[DFT (r2SCAN)] yttrium platinum tin phosphide (YPt2SnP) (No. 129): D(E) averaged from about 0.2 eV below to about 0.2 eV above E_F = 0.387 states/eV per atom
[GLLB-SC] calcium zinc phosphide (CaZn2P2) (No. 164), biaxial ε_∥ = -1.5%, (11-20) plane: hole effective mass (harmonic mean over directions) = 0.261 m₀
[DFT-PBEsol] BaTl2 (P63/mmc), +1.5% biaxial strain in the (0001) plane, other dimensions held (remark: doubtful): D(E) averaged from about 0.2 eV below to about 0.2 eV above E_F = 0.197 states/eV per atom
[optB88-vdW] LiAg2 intermetallic (No. 164) (remark: without LO-TO splitting): top zone-centre optical mode = 355 cm⁻¹
[PET-OMat-S (machine-learned potential)] hafnium molybdenum oxide (HfMoO5) (No. 12), uniaxial strain ε = -0.8% along [100]: lowest zone-centre optic mode frequency (negative when imaginary) = 31.97 cm⁻¹
[DFT-PBE] Al2B2N3Sb (No. 38): distance from Sb to its farthest first-shell neighbor = 2.928 Å
[GW (G₀W₀@PBEsol)] zinc-blende GaN (No. 216): computed lowest direct band-gap energy E_dir = 2.924 eV; vs experiment: band gap 3.3 eV (zincblende, 0 K)
[DFT-PBE] Ni (No. 225), ε_biax = -1.5% in the (111) plane, all other strains zero: magnetization M = 0.61 μB/atom; vs experiment: unstrained Ni (Fm-3m): saturation moment per atom 0.606 μB (extrapolated to 0 K)
[DFT-PBE] ZrNiCu intermetallic (No. 189), uniaxial ε_[1-100] = +1.5%, ε_⊥ = 0: mean NN distance = 2.556 Å, shortest Zr–X distance (X in the first shell) = 2.688 Å, distance from Zr to its farthest first-shell neighbor = 2.955 Å
[MS2] ordered In0.5Ga0.5N (No. 156): computed lowest direct band-gap energy E_dir = 0.338 eV; vs experiment: In0.5Ga0.5N (alloy, wurtzite, P63mc): band gap 1.75 eV (film, 295 K, optical absorption)
[DFT-PBEsol] hafnium niobium oxide (Hf2NbO6) (No. 164), uniaxial ε_[1-100] = +1.5%, ε_⊥ = 0: D(E) averaged from about 0.2 eV below to about 0.2 eV above E_F = 0.691 states/eV per atom, E(ε) − E(0) = 2.465 meV per atom, stress along the uniaxial loading direction (positive for tension) = 5.548 GPa
[DFT (r2SCAN)] niobium vanadium nitride (Nb2VN3) (No. 12), biaxial ε_∥ = +3%, (001) plane: unit cell dimension a = 12.38 Å, b-axis lattice constant = 3.006 Å, c-axis length = 7.307 Å, theoretical density = 7.415 g cm⁻³, mean NN distance = 2.124 Å, shortest Nb–X distance (X in the first shell) = 2.078 Å